DFT results

| Compound | Space group | System | Method | Remark | Formation energy [eV/atom] | measured |
|---|---|---|---|---|---|---|
| titanium selenide Ti5Se4 | I4/m | - | BEEF-vdW | doubtful: it includes the strain energy of another functional's geometry | -1.0 | - |
| technetium palladium oxide TcPdO4 | P2_1/c | - | SevenNet-0 (machine-learned potential) | - | -1.0 | - |
| Sn2Pb3SeTe4 | I4/mmm | - | optPBE-vdW | doubtful: it includes the strain energy of another functional's geometry | -0.4 | - |
| intermetallic Ti4CuAl3 | R3m | - | PET-OMAD-S (machine-learned potential) | - | -0.1 | - |
| intermetallic La4Zn3Ga | R-3m | - | r2SCAN | - | -0.4 | - |
| intermetallic Pd4Cu5 | Immm | - | HSE06 | doubtful: it includes the strain energy of another functional's geometry | -0.2 | - |
| intermetallic Pd2In | Pnma | - | HSE06 | doubtful: it includes the strain energy of another functional's geometry | -0.7 | formation enthalpy = -181.2 kJ/mol, or -0.6261 eV/atom (powder, 320 K, liquid-tin solution calorimetry) |
| intermetallic MgSc5Ni6 | Immm | - | HSE06 | - | -0.5 | - |
| intermetallic Nb2PtAl3 | P6_3/mmc | - | r2SCAN | - | -0.8 | - |
| intermetallic TaMo5 | P-3m1 | - | BEEF-vdW | doubtful: it includes the strain energy of another functional's geometry | -0.1 | - |
| tungsten molybdenum silicide W3Mo2Si10 | I4/mmm | - | r2SCAN+SOC | - | -0.4 | - |
| LaTe2S | Cmcm | nanosheet, 1-layer-thick film | r2SCAN+D4 | doubtful: it includes the strain energy of another functional's geometry | -1.5 | - |
| intermetallic CaIrGaSn | Cmc2_1 | - | r2SCAN+SOC | doubtful: it includes the strain energy of another functional's geometry | -0.6 | - |
| zirconium titanium nitride Zr3Ti2N5 | Immm | - | SOGGA | doubtful: it includes the strain energy of another functional's geometry | -1.9 | - |
| Sn3Ge2Si | Cm | - | mBEEF | doubtful: it includes the strain energy of another functional's geometry | 0.1 | - |
| In3Lu3Te2Se4 | P1 | - | PET-OMAD-S (machine-learned potential) | - | -1.0 | - |